- Ga2La2O2SSe3 (Pmc2_1): SevenNet-0 (machine-learned potential) volume 20.3 Å³ per atom
- La3ZnAl3Si2 (P-62m): PET-OMat-S (machine-learned potential) energy of formation -0.54 eV per atom
- Ga5P4Sb (R3m): GFN1-xTB (tight binding) elastic constant C44 26.89 GPa, Poisson's ratio (Hill average) 0.306, Vickers hardness (empirical estimate) 4.427 GPa, longitudinal speed of sound in a polycrystal 5.020 km/s, transverse speed of sound in a polycrystal 2.653 km/s, elastic Debye temperature 307.4 K
- BaPbCl4 (P4/mmm): r2SCAN-L energy of formation -2.10 eV per atom
- In-Ti-Pt compound InTiPt6 (P4/mmm): HSE06 hybrid DFT (remark: without LO-TO splitting) top optical phonon 230 cm⁻¹
- indium gallium aluminum arsenide (In2Ga2AlAs5) (I-4m2): HISS calculated smallest direct gap 1.565 eV, hole mass (harmonic mean over directions) 0.170 m_e
- Bi2BrO4Tm (P4/mmm), -1.5% equibiaxial strain in (001): PBEsol+U volume 16.6 Å³ per atom [experiment: unstrained Bi2BrO4Tm (P4/mmm): volume 16.95 Å³/atom (diffraction)]
- C3GeSiSn5 (Cm): HISS density of states within about 0.4 eV of the Fermi level 0.033 states/eV per atom, energy of mixing from Sn5GeSi4 and Sn5GeC4 in the Imm2 structure 103.3 meV/atom
- Sn2TiS5Se (Cm): r2SCAN+rVV10 calculated smallest direct gap 0.777 eV
- francium sodium thallium chloride (Fr2NaTl3Cl6) (Amm2): r2SCAN+rVV10 mean electron mass 0.60 electron masses
- vanadium gallium antimonide (V6GaSb) (Pm-3): r2SCAN meta-GGA volume 14.2 Å³ per atom
- CsKLi4AsP (Pmm2): PET-MAD-S 1.6+D3(BJ) (machine-learned potential) lowest optical phonon at the zone centre (negative if imaginary) 63.38 cm⁻¹
- vacancy-ordered double perovskite Cl6Rb2Sn, +1% uniaxial deformation along [001]: DFT (PBEsol) volume 28.8 Å³ per atom [experiment: unstrained Cl6Rb2Sn (Fm-3m): volume 28.94 Å³/atom (diffraction)]
- Ba2Mg2S3Se (Pmm2), -1% uniaxial deformation along [001]: DD-r2SCANH calculated band gap 3.81 eV
- ordered Ta0.5Nb0.5Ru3 (P4/mmm): r2SCAN meta-GGA resistivity from phonons at 300 K (in the basal plane) 13.80 μΩ cm, resistivity from phonons at 300 K (along c) 14.02 μΩ cm, electron-phonon coupling constant λ 0.777, electrons' mean free path at 300 K 4.816 nm
- Ba-Au-In compound Ba2AuIn3 (Cm), -3% equibiaxial strain in (001): HSE06 hybrid DFT density of states within about 0.2 eV of the Fermi level 0.575 states/eV per atom, energy relative to the unstrained cell 14.14 meV/atom, mean in-plane stress, positive in tension -2.428 GPa